Formula, Symmetry, Case, Theory, Remark, Result, experimental value
GeSi2N4, Pm, -, HSE03, -, calculated widest gap near the Fermi level 5.000 eV; calculated gap between filled and empty levels 5.000 eV, -
rock-salt LiCl, -, "neutral chlorine monovacancy (V_Cl), simulation box of 32 atoms", HSE06, -, calculated widest gap near the Fermi level 4.646 eV; calculated gap between filled and empty levels 1.617 eV; net spin moment of the cell 1 μB; largest spin moment on one atom 0.018 μB, "undoped LiCl (NaCl structure, Fm-3m): band gap = 9.3 eV"
ordered SnS1.5Te0.5, "R-3m, No. 166", "neutral tellurium monovacancy (V_Te), simulation box of 24 atoms", HSEsol, -, calculated widest gap near the Fermi level 0.662 eV; calculated gap between filled and empty levels 0.662 eV, -
CdZn2S2Te, P3m1, "P substituting for S (site 1 of 4), 1 in 12", PBE, -, calculated widest gap near the Fermi level 0.356 eV; calculated gap between filled and empty levels 0.000 eV, -
Zn2PI, "R3m, No. 160", -, LDA, -, calculated widest gap near the Fermi level 0.693 eV; calculated gap between filled and empty levels 0.693 eV, -
AlB2N2P, Cm, -, HSE06, -, calculated widest gap near the Fermi level 1.578 eV; calculated gap between filled and empty levels 1.578 eV, -
CaBe2CS, "P3m1, No. 156", "arsenic replacing sulfur (As_S), 1 in every 6, with +1.2% equibiaxial strain parallel to (0001) in the ordered crystal's frame", r2SCAN, -, calculated widest gap near the Fermi level 1.414 eV; calculated gap between filled and empty levels 0.000 eV, -
YTeF, "R-3m, No. 166", "neutral yttrium monovacancy (V_Y) (next to 6 Te), simulation box of 24 atoms", PBE, -, calculated widest gap near the Fermi level 0.322 eV; calculated gap between filled and empty levels 0.000 eV, -
BaAg2SnSe4, "I222, No. 23", "neutral silver-on-tin antisite defect (Ag_Sn), simulation box of 32 atoms", B3LYP, doubtful, calculated widest gap near the Fermi level 0.907 eV, "undoped BaAg2SnSe4 (I222): band gap = 1.42 eV (298 K, diffuse reflectance)"
PbSnSTe, "R3m, No. 160", "neutral tellurium monovacancy (V_Te), simulation box of 28 atoms", PBE, -, calculated widest gap near the Fermi level 0.271 eV; calculated gap between filled and empty levels 0.000 eV, -
In2GaAlN4, "Pm, No. 6", -, r²SCAN+D4, -, calculated widest gap near the Fermi level 1.157 eV; calculated gap between filled and empty levels 1.157 eV, -
ordered Ge0.25Si0.75, "Pm, No. 6", "neutral germanium monovacancy (V_Ge) (site 3 of 3), simulation box of 24 atoms", r2SCAN, "doubtful: the cells may differ in a second way, such as a distortion that only some of them made, so their differences needn't come from the stated change", calculated widest gap near the Fermi level 0.468 eV; calculated gap between filled and empty levels 0.468 eV, -